{"formula": "TaFe6Ga", "sg": "P4/mmm, no. 123", "xc": "r²SCAN", "magnetic moment [μ_B/atom]": 1.53}
{"formula": "Fe5Ge", "sg": "P-3m1", "xc": "r²SCAN", "magnetic moment [μ_B/atom]": 2.14}
{"formula": "ordered In0.5Al0.5As", "sg": "P3m1, no. 156", "xc": "HSE", "electron band mass [m_0]": 0.09}
{"formula": "Hf2TaCo9", "sg": "R-3m", "case": "+2.25% biaxial strain in the (0001) plane, other dimensions held", "xc": "r²SCAN", "density of electronic states g(E) within roughly 0.4 eV on either side of the Fermi level [states/eV per atom]": 1.423, "E(ε) − E(0) [meV atom⁻¹]": 20.75, "half-trace of the in-plane stress tensor (compression negative) [GPa]": 11.56}
{"formula": "ordered Si2.5Sn1.5C", "sg": "Cm, no. 8", "case": "+1% strain applied along the [010] axis", "xc": "BEEF-vdW", "density of electronic states g(E) within roughly 0.2 eV on either side of the Fermi level [states/eV per atom]": 0.215}
{"formula": "RaCaScBiO6", "sg": "F-43m, no. 216", "xc": "HSE", "calculated band gap [eV]": 3.72}
{"formula": "Cu6AuSn", "sg": "P-6m2", "xc": "SevenNet-l3i5 (machine-learned potential)", "elastic stiffness coefficient c44 [GPa]": 29.49, "Poisson's ratio (Hill)": 0.412, "aggregate compressional wave velocity V_P [km/s]": 3.959, "polycrystalline transverse sound velocity [km/s]": 1.532, "θ_D^el [K]": 214.9}
{"formula": "Cu2ZnGeTe4", "sg": "Ama2, no. 40", "case": "under uniaxial strain of +1.5% in the [010] direction, other dimensions fixed", "xc": "r²SCAN", "E(ε) − E(0) [meV atom⁻¹]": 1.667, "uniaxial stress σ (positive in tension) [GPa]": 1.378}
{"formula": "Hf6MoCu", "sg": "Pmmm, no. 47", "case": "with the lattice vectors of Ti6MoCu", "xc": "r²SCAN", "bulk elastic modulus [GPa]": 242}
{"formula": "NiAs-type MgTe", "sg": "P63/mmc", "case": "+2% uniaxial strain along [11-20]", "xc": "PET-OMAD-S (machine-learned potential)", "cell volume per atom [A^3/atom]": 25.9, "experiment": "unstrained MgTe (P63mc): volume = 32.42 Å³/atom (diffraction)"}
{"formula": "MgIn3", "sg": "Pm-3m, no. 221", "xc": "MVS", "density of electronic states g(E) within roughly 0.2 eV on either side of the Fermi level [states/eV per atom]": 0.353}
{"formula": "CsHBr2", "sg": "I4/mcm, no. 140", "xc": "WC", "Hill shear modulus [GPa]": 5.45, "aggregate Young's modulus Y (VRH) [GPa]": 14.21, "elastic stiffness coefficient c11 [GPa]": 18.52, "elastic stiffness coefficient c12 [GPa]": 10.94, "elastic stiffness coefficient c13 [GPa]": 8.40}